[r2SCAN+rVV10] ZnTe [F-43m]: volume per atom = 28 Å^3/atom [lab value: volume 28.22 Å³/atom (diffraction)]
[r2SCAN+rVV10] CaSn₃Ta₂O₁₂ [C2/c, No. 15]: volume per atom = 12 Å^3/atom
[r2SCAN] Cs3RbAu4 [Pm-3m]: volume per atom = 47 Å^3/atom
[r2SCAN] Nb₆Fe₇Al₁₆ [Fm3̄m, No. 225]: volume per atom = 14 Å^3/atom
[r2SCAN] BaSrHfFePN₂H [P4/nmm, No. 129]: volume per atom = 17 Å^3/atom
[r2SCAN] Ti₂ReCo [Fm3̄m, No. 225]: volume per atom = 14 Å^3/atom
[r2SCAN+rVV10] Ag₂BiGeO₅ [P1̄, No. 2]: volume per atom = 14 Å^3/atom
[r2SCAN+rVV10] La₂SbO₅ [Immm, No. 71]: volume per atom = 16 Å^3/atom